DFT results

Within HSE06 hybrid DFT, SrCuN (No. 62) is found to have a computed band gap of 1.16 eV.
NiMnF6 (Fm-3m) was studied in HSE06 hybrid DFT, where its computed band gap equals 3.39 eV.
strontium zinc tungstate (Sr2ZnWO6) (No. 87) was studied in HSE06 hybrid DFT, where its computed band gap equals 4.60 eV.
In the lab, Fe2O3 (α) shows a band gap of 2.2 eV (n-type). Within r2SCAN+U, iron sesquioxide (Fe2O3) (No. 8) is found to have a computed band gap of 1.90 eV.
Within DFT (PBE), GdAu2In (Fm-3m) is found to have a computed band gap of 0.00 eV.
Ir3TeBr7 (No. 8) was studied in G0W0 with spin-orbit coupling, where its computed band gap equals 2.05 eV.
In experiments on PbI2 (hexagonal, P-3m1), the band gap is 2.3 eV (300 K, direct). lead diiodide (PbI2) (No. 1) was studied in DFT (PBE), where its computed band gap equals 1.39 eV.
BiIr2SbS2 (No. 4) was studied in HSE06 hybrid DFT, where its computed band gap equals 1.66 eV.
Within r2SCAN meta-GGA, MnCoGe (No. 62) is found to have a computed band gap of 0.00 eV.
Na2S (P63/mmc) was studied in DD-RSH-CAM, where its computed band gap equals 3.88 eV.
In the lab, PbBr2 (Pnma) shows a band gap of 4.1 eV (8 K, two-photon excitation spectroscopy). Within HSE06 hybrid DFT, cotunnite-type lead dibromide (No. 62) is found to have a computed band gap of 4.06 eV.
Cs2K3AgAs2 (No. 20) (start: r²SCAN) was studied in GW (G₀W₀@r2SCAN), where its computed band gap equals 1.21 eV.
Within DD-r2SCANH with spin-orbit coupling, CsLuO2 (No. 166) is found to have a computed band gap of 4.83 eV.
KLiSiF6 (No. 149) was studied in HSE06 hybrid DFT, where its computed band gap equals 9.73 eV.
caesium arsenide (Cs3As) (No. 63) was studied in HSE06 hybrid DFT, where its computed band gap equals 1.11 eV.
Ti3Pb (No. 194) (no spin) was studied in r2SCAN meta-GGA, where its computed band gap equals 0.00 eV.
BaHg3S4 (No. 23) was studied in HSEsol, where its computed band gap equals 2.10 eV.
calcium fluoroberyllate (CaBeF4) (No. 88) was studied in HSE06 hybrid DFT, where its computed band gap equals 10.48 eV.
Li3Lu3As4 (No. 166) was studied in r2SCAN meta-GGA, where its computed band gap equals 0.00 eV.
KTaS2 (No. 194) was studied in HSE06 hybrid DFT, where its computed band gap equals 1.25 eV.
Within HSE06 hybrid DFT, CrTiF5 (No. 15) is found to have a computed band gap of 3.34 eV.
Within HSE06 hybrid DFT, CsTaS3 (No. 62) is found to have a computed band gap of 1.95 eV.
Within HSEsol, cesium tetrabromozincate (Cs2ZnBr4) (No. 62) is found to have a computed band gap of 5.06 eV.
BaCuB2O5 (No. 5) was studied in HSE06 hybrid DFT, where its computed band gap equals 3.88 eV.